Within LDA, BN3Sc2 [P6_3mc] (remark: doubtful: it includes the strain energy of another functional's geometry) is found to have a formation energy per atom of -1.33 eV per atom. Within LDA, Al2BLa [P6_222] (under uniaxial strain of +2% in the [11-20] direction) is found to have a calculated band gap of 0.00 eV. HfSnP2I2 [Pm] (-3% biaxial strain in the (100) plane, other dimensions held) was studied in optB88-vdW, where its near-Fermi-level density of states (DOS, window half-width ≈ 0.2 eV) equals 0.358 states/eV per atom, its strain energy per atom equals 13.97 meV/atom and its mean in-plane stress (negative in compression) equals -2.598 GPa. Within PBEsol, CsPb2Cl5 [I4/mcm] (at 3 GPa) is found to have a volume of 26.0 A^3/atom. When CsPb2Cl5 (I4/mcm) at ambient pressure is measured, the volume is 30.19 Å³/atom (223 K, diffraction). Within PBEsol, a sheet of WSSe (+1% uniaxial strain in its plane, at right angles to a shortest lattice vector) (remark: without LO-TO splitting) is found to have an ω_max(Γ) of 405 cm^-1. Within PBE, AlNTi3 [Pm-3m] (under uniaxial strain of -1.5% in the [110] direction) (remark: without LO-TO splitting) is found to have an ω_max(Γ) of 648 cm^-1. Cd2S3SeZn2 [R3m] (under uniaxial strain of -1.5% in the [0001] direction) was studied in r²SCANh, where its calculated band gap equals 1.63 eV. An isolated sheet of bismuth telluroiodide (in-plane εxx = εyy = -1%) was studied in MACE-MPA-0 (machine-learned potential) (remark: without LO-TO splitting), where its ω_max(Γ) equals 158 cm^-1. Within PBE, ordered AlP0.5Sb0.5 [P-4m2] is found to have a bulk modulus B0 of 63 GPa. Within PBE, Pb2Hg2SeTe3 [Cm] (+2.4% uniaxial strain along [010]) is found to have a longest Hg–X distance (X = first-shell neighbor) of 2.941 Å and a mean lateral strain ε_lat of -0.779 %. O6Pb2SnTi [Imm2] was studied in PBE (remark: doubtful), where its average electron effective mass equals 0.50 m_0. BiNbO6Pb2 [P4/mmm] (in the Ba2BiNbO6 lattice) was studied in PBEsol, where its mean nearest-neighbour (NN) spacing equals 2.249 Å and its mean bond length between the Pb site and its 12 nearest neighbours equals 3.027 Å. Within PET-OMat-S (machine-learned potential), NiCu [Cmmm] is found to have a structural energy difference relative to the P4/mmm form of 21.09 meV/atom. Within r2SCAN, CuSn4 [Ccce] (-3% (010) biaxial strain) (remark: doubtful) is found to have a volume of 24.2 A^3/atom. Within PBEsol, ordered Hf0.5Zr0.5O2 [P2_1] (-2.4% (001) biaxial strain) is found to have an average electron effective mass of 1.30 m_0. Within PBEsol, Ge3Si5V2W2 [Pm] is found to have a near-Fermi-level density of states (DOS, window half-width ≈ 0.4 eV) of 0.322 states/eV per atom. C5Ti8 [R-3m] was studied in PBE, where its volume equals 12.4 A^3/atom. Within PBEsol, CoPd2PtSi4 [Pm] (under uniaxial strain of +3% in the [010] direction) is found to have a near-Fermi-level density of states (DOS, window half-width ≈ 0.2 eV) of 0.258 states/eV per atom, a strain energy per atom of 3.224 meV/atom and a stress along the uniaxial loading direction (positive for tension) of 2.910 GPa. Within PBEsol, wurtzite gallium phosphide (-1% (10-10) biaxial strain) is found to have a calculated band gap of 1.20 eV. Measurements on GaP (P63mc) find a band gap of 2.19 eV (nanostructure, film, 10 K, photoluminescence excitation). Within LDA, Al2GaInN4 [P-42m] (+4.5% (100) biaxial strain) is found to have a harmonic average of the effective mass of holes over crystal directions of 0.454 m_0, a strain energy per atom of 30.71 meV/atom and a mean in-plane stress (negative in compression) of 9.059 GPa. Ga2InPSb2 [Imm2] (under uniaxial strain of +2.4% in the [100] direction) was studied in SevenNet-0 (machine-learned potential), where its strain energy per atom equals 2.298 meV/atom and its stress along the uniaxial loading direction (positive for tension) equals 1.046 GPa. CdMgO3Zn [P3m1] (-2% (0001) biaxial strain) was studied in LDA (VWN), where its harmonic average of the effective mass of holes over crystal directions equals 1.015 m_0. Within PBEsol, CoHf [Pm-3m] (in the TiCo lattice) is found to have a near-Fermi-level density of states (DOS, window half-width ≈ 0.2 eV) of 0.939 states/eV per atom and a maximum local spin moment of 0.000 μB. Mo2W [C2/m] was studied in PET-OMAD-S (machine-learned potential), where its volume equals 15.5 A^3/atom. Within revPBE, GeHfN2 [P4/mmm] is found to have a C13 of 106.5 GPa, a C33 of 339.5 GPa, a C44 of 59.36 GPa, a Poisson's ratio from the Hill-averaged bulk and shear moduli of 0.303, a longitudinal sound speed in the polycrystalline material of 5.534 km s⁻¹ and a speed of sound (shear waves, polycrystal) of 2.939 km s⁻¹. CN2Nb3Ru [I4mm] (at p = 6 GPa) was studied in PBE, where its lattice parameter a equals 4.367 Å, its c lattice constant equals 8.525 Å, its ρ equals 8.577 g/cc and its mean nearest-neighbour (NN) spacing equals 2.138 Å. ordered Ge0.5Si0.5O2 [I-4] was studied in revPBE, where its calculated smallest direct gap equals 4.621 eV. AgAuBi2K4 [C2/m] (+1% (100) biaxial strain, out-of-plane dimension fixed) was studied in PBE, where its calculated smallest direct gap equals 0.966 eV. MnNi6Pt [P4/mmm] was studied in SCAN, where its magnetization M equals 1.09 μ_B/atom. ordered Sn0.5Ge0.5Te [R3m] was studied in PBE, where its calculated band gap equals 0.35 eV. Within PBE, GaInO3 [R32] is found to have an average electron effective mass of 0.16 m_0. Within LDA, aluminum nitride [P6_3/mmc] is found to have a calculated band gap of 1.88 eV. Measurements on AlN (P63mc) find a band gap of 6.02 eV.